LuCo5Pd4 [I4/mmm]
functional: DFT-r2SCAN
volume: 13.7 Å³ per atom

Pr3MnBi5 [P63/mcm]
functional: DFT-r2SCAN
volume: 29.7 Å³ per atom
measured: volume = 28.43 Å³/atom (193 K, diffraction)

LaCu5As3 [Cmcm]
functional: DFT-r2SCAN
volume: 16.4 Å³ per atom

half-Heusler TiPtSn [F-43m], spin-paired calculation
functional: DFT-r2SCAN
volume: 19.8 Å³ per atom
measured: TiPtSn (F-43m): volume = 19.48 Å³/atom (diffraction)

AgAsTeO6 [Imma]
functional: DFT-r2SCAN
volume: 13.2 Å³ per atom

Y2Ir5B4 [Cmmm]
functional: DFT-r2SCAN
volume: 14.0 Å³ per atom

PbTaF7 [P21/m]
functional: DFT-r2SCAN
volume: 13.5 Å³ per atom

AcCuSe2 [P21/c]
functional: DFT-r2SCAN
volume: 25.1 Å³ per atom

NiAlO2 [R-3m]
functional: r²SCAN+U
volume: 9.8 Å³ per atom

ReFe4Ru7Ga4 [P-43m]
functional: DFT-r2SCAN
volume: 13.2 Å³ per atom

AgNiF3 [Cmcm]
functional: DFT-r2SCAN
volume: 12.0 Å³ per atom

SrFe2Si2 [I4/mmm]
functional: DFT-r2SCAN
volume: 17.8 Å³ per atom

Mn2VSn [Fm-3m]
functional: DFT-r2SCAN
volume: 16.0 Å³ per atom

BaPaOF5 [C2]
functional: DFT-r2SCAN
volume: 14.7 Å³ per atom

InMoF6 [Imma]
functional: DFT-PBEsol
volume: 21.0 Å³ per atom

ScPd6Cu [Fm-3m]
functional: DFT-r2SCAN
volume: 15.0 Å³ per atom

VO [Pm-3m]
functional: r²SCAN+U+rVV10
volume: 10.5 Å³ per atom
measured: VO (Fm-3m): volume = 8.74 Å³/atom (diffraction)

YPtAs [P63/mmc]
functional: r²SCANh
volume: 20.0 Å³ per atom

Sc3NiAl5 [P-62m]
functional: DFT-r2SCAN
volume: 17.6 Å³ per atom

Li5Ca3MnN6 [Pnma]
functional: DFT-r2SCAN
volume: 11.5 Å³ per atom

Ir6PtB3 [R3m]
functional: DFT-PBEsol
volume: 12.0 Å³ per atom

Li5TlO3 [R3m]
functional: r²SCANh
volume: 10.9 Å³ per atom

Ag7Br9 [Imm2]
functional: HSEsol
volume: 26.1 Å³ per atom

RbGa3S5 [I212121]
functional: DFT-r2SCAN
volume: 23.5 Å³ per atom

BiNiF6 [R-3]
functional: r²SCAN+U
volume: 14.3 Å³ per atom

Rb2LiYF6 [Fm-3m]
functional: DFT-PBE
volume: 16.4 Å³ per atom

YPd2Ge [Pnma]
functional: DFT-PBE
volume: 18.6 Å³ per atom

Pb2MnTcO6 [Fm-3m]
functional: r²SCAN+rVV10
volume: 11.8 Å³ per atom

Tb3Ni13B2 [P6/mmm]
functional: DFT-PBE
volume: 12.9 Å³ per atom
measured: volume = 12.86 Å³/atom (diffraction)

Na2TlIn [F-43m]
functional: DFT-r2SCAN
volume: 25.4 Å³ per atom

Cs5BiTe [Pm]
functional: DFT-PBE
volume: 74.4 Å³ per atom

Sr2ZnSb2 [Ibam]
functional: r²SCAN+rVV10
volume: 31.5 Å³ per atom